First-principles data

Q: What does PBEsol give for CoAl [No. 166]?
A: The total magnetic moment per atom is 0.3 Bohr magnetons per atom.

Q: What does LDA give for Ta$_{2}$Co$_{7}$ [No. 12]?
A: The total magnetic moment per atom is 0.6 Bohr magnetons per atom.

Q: What does r2SCAN give for hexagonal Mn$_{5}$Ge$_{3}$ [No. 193] (-2.4% equibiaxial strain in (0001))?
A: The total magnetic moment per atom is 1.8 Bohr magnetons per atom.
When Mn5Ge3 (P63/mcm) is measured, the net moment is 1.62 μB/atom (on a bulk sample).

Task: estimate the PBEsol result for CeCu2BiO2Se2 [No. 99].
Answer: total magnetic moment per atom 0.1 Bohr magnetons per atom

Task: estimate the r2SCAN result for Fe2GaC [P-6m2] (-3% biaxial strain in the (10-10) plane, other dimensions held).
Answer: total magnetic moment per atom 0.0 Bohr magnetons per atom

Q: What does HSE06 give for AuCuFe$_{2}$O$_{4}$ [No. 187]?
A: The total magnetic moment per atom is 1.2 Bohr magnetons per atom.

Q: What does PBEsol give for BaMn$_{2}$NP [No. 63] (10 GPa) (remark: not the ground state)?
A: The total magnetic moment per atom is 0.3 Bohr magnetons per atom.

Task: estimate the WC result for Fe$_{2}$Au$_{6}$Li [No. 12].
Answer: total magnetic moment per atom 0.7 Bohr magnetons per atom

Task: estimate the rVV10 result for NbMn$_{2}$Te$_{6}$ [No. 12] (fixed NbTi$_{2}$Te$_{6}$ cell).
Answer: total magnetic moment per atom 0.5 Bohr magnetons per atom

Q: What does LDA give for Mg$_{5}$Ni$_{3}$O$_{8}$ [No. 166] (uud state)?
A: The total magnetic moment per atom is 0.1 Bohr magnetons per atom.

Task: estimate the vdW-DF-cx result for Mn4Fe2AlGa [Pmmm].
Answer: total magnetic moment per atom 1.4 Bohr magnetons per atom

Q: What does BEEF-vdW give for Mn$_{5}$Co$_{6}$Cd [No. 65]?
A: The total magnetic moment per atom is 1.6 Bohr magnetons per atom.

Task: estimate the r2SCAN result for CsGdO$_{2}$ [No. 194].
Answer: total magnetic moment per atom 1.8 Bohr magnetons per atom

Task: estimate the r2SCAN result for TaCoNi$_{2}$Al$_{4}$ [No. 123].
Answer: total magnetic moment per atom 0.2 Bohr magnetons per atom

Q: What does PBEsol give for Mn7Al2O6 [C2/m]?
A: The total magnetic moment per atom is 1.4 Bohr magnetons per atom.

Q: What does PBEsol give for Mn$_{3}$Co$_{5}$Ni$_{2}$ [No. 156] (remark: doubtful)?
A: The total magnetic moment per atom is 0.5 Bohr magnetons per atom.